DFT results

According to GGA-PBEsol, rock-salt strontium sulphide [Fm-3m] has a Voigt–Reuss–Hill shear modulus of 34.60 GPa, a modulus of elasticity (Hill average) of 85.32 GPa, an elastic stiffness constant C11 of 122.9 GPa, an elastic stiffness constant C12 of 18.37 GPa and an elastic stiffness constant C44 of 26.10 GPa.

At the SevenNet-l3i5 (machine-learned potential) level, the tantalum tungsten carbide Ta3WC4 [P2/m] shows a V/N of 11.1 A^3/atom.

According to GGA-PBEsol, the potassium silver thallium fluoride K2AgTlF6 [Fm-3m] has an a of 8.956 angstrom, a density of 4.664 g/cc and an average nearest-neighbor distance ⟨dNN⟩ of 2.386 angstrom.

At the LDA level, the scandium zirconium carbide ScZr2C3 [I4/mmm] (+4.5% isotropic strain within the (110) plane) shows an a of 3.308 angstrom, a unit-cell edge length c of 14.46 angstrom, a density of 5.539 g/cc, an average nearest-neighbor distance ⟨dNN⟩ of 2.265 angstrom, a minimum distance from Zr to its nearest neighbors of 2.265 angstrom and a first-shell Zr bond distance (max.) of 2.412 angstrom.

At the revPBE level, CuZnO2 [P3m1] shows a V/N of 12.4 A^3/atom.

At the r²SCAN level, Nb3W3C5 [Cm] shows a theoretical band gap Eg of 0.00 eV.

According to GGA-PBEsol, B2 YRh [Pm-3m] (-1.5% uniaxial strain along [001]) has a density of states N(E) averaged over approximately EF ± 0.2 eV of 0.505 states/eV per atom, a strain-induced change in total energy of 0.150 meV/atom and a uniaxial tensile stress (negative in compression) of -0.773 GPa.

According to BLYP, Y2F3Cl3 [P-6m2] (remark: doubtful) has a directionally averaged hole effective mass (harmonic mean) of 1.084 m0.

At the HSE06@PBE level, Si2N2O (disilicon dinitride oxide) [Cmc21] (+2.4% strain applied along the [100] axis) shows a theoretical minimum vertical band gap of 6.363 eV.

At the WC level, ordered Ga0.5Al0.5Bi [P3m1] ((0001)-plane biaxial strain: +3%, cell clamped out of plane) (remark: doubtful) shows a density of states N(E) averaged over approximately EF ± 0.2 eV of 0.058 states/eV per atom.

According to rev-vdW-DF2, FeOCl [P2/c] (-0.5% uniaxial strain along [100]) has an a of 3.334 angstrom, a lattice constant b of 7.812 angstrom, a unit-cell edge length c of 4.906 angstrom, a density of 3.736 g/cc, an average nearest-neighbor distance ⟨dNN⟩ of 2.055 angstrom and a minimum distance from Cl to its nearest neighbors of 2.345 angstrom. Experiment gives unstrained FeOCl (Pmmn) a density of 3.606 g/cm³ (single crystal, X-ray density).

According to GGA-PBE, the tin vanadium oxide Sn11VO24 [Pmm2] (lattice fixed to that of Zr11VO24) has an average nearest-neighbor distance ⟨dNN⟩ of 2.014 angstrom and a mean first-shell distance ⟨R⟩ for the Sn site of 2.222 angstrom.

At the GGA-PBEsol level, Hf5NbC6 [C2/m] shows a density of states N(E) averaged over approximately EF ± 0.4 eV of 0.191 states/eV per atom.

At the PET-OMAD-S (machine-learned potential) level, zinc-blende beryllium telluride shows a V/N of 22.1 A^3/atom.

According to AM05, the aluminum gallium phosphide AlGa5P6 [Cm] (remark: doubtful: it includes the strain energy of another functional's geometry) has a formation enthalpy of -0.43 eV/atom.

According to MACE-MPA-0 (machine-learned potential), PbCl2 [Fm-3m] (-1.5% uniaxial strain along [110]) has a strain-induced change in total energy of 0.477 meV/atom and a uniaxial tensile stress (negative in compression) of -0.346 GPa.

According to PET-OMAD-S (machine-learned potential), In5Cl9 [R-3c] (-2.4% biaxial strain in the (0001) plane) has a V/N of 26.1 A^3/atom. When unstrained In5Cl9 (R-3c) is measured, the volume is 28.01 Å³/atom (diffraction).

According to r²SCAN, ordered W0.5Mo0.5PI [P-6m2] has a density of states N(E) averaged over approximately EF ± 0.2 eV of 0.629 states/eV per atom.

According to GGA-PBEsol, InGa3Al2N6 [Cm] (+2% uniaxial strain along [100]) has an electron band mass of 0.18 m0.

At the r²SCAN level, the silver mercury iodide AgHgI2 [P3m1] shows a formation enthalpy of -0.20 eV/atom.

At the GGA-PBEsol level, In7GaAs6Sb2 [Pm] shows a formation enthalpy of -0.16 eV/atom.

At the GGA-PBEsol level, CrN (chromium mononitride) [I4/mmm] (-1% strain applied along the [001] axis) shows a magnetization M of 0.00 μB per atom.

According to r2SCAN+rVV10, ordered Hf0.5Zr0.5S2 [P3m1] has a directionally averaged hole effective mass (harmonic mean) of 0.815 m0.

At the PBE+U level, the europium rhodium germanide EuRh6Ge4 [P-6m2] shows an a of 7.243 angstrom and a unit-cell edge length c of 3.888 angstrom.

At the LDA level, SiGeC2 [P-6m2] (remark: without LO-TO splitting) shows an ω_max(Γ) of 960 cm-1.

At the r²SCAN level, MoGeSi [I4mm] shows a lowest optical phonon frequency at Γ (imaginary shown as negative) of 199.5 cm-1.

At the MACE-MPA-0 (machine-learned potential) level, the tungsten chromium oxide WCrO6 [P4/mmm] shows a lowest optical phonon frequency at Γ (imaginary shown as negative) of -455.5 cm-1.

At the SevenNet-0+D3(BJ) (machine-learned potential) level, Sc2I3Br3 [R3] shows a lowest optical phonon frequency at Γ (imaginary shown as negative) of 41.02 cm-1.

At the GGA-PBEsol level, Mg4SSe2Te [P3m1] shows an electron band mass of 0.22 m0.

According to GGA-PBEsol, CsTe2O6 [R-3m] (+1% isotropic strain within the (11-20) plane) has a strain-induced change in total energy of 2.239 meV/atom and a ⟨σ∥⟩ (tension positive) of 2.223 GPa.

According to GGA-PBEsol, InAl5N3As3 [P3m1] has a V/N of 16.3 A^3/atom.

According to r2SCAN+D3(BJ), ordered Ge2.5Si0.5N4 [I-4] has a theoretical minimum vertical band gap of 2.899 eV.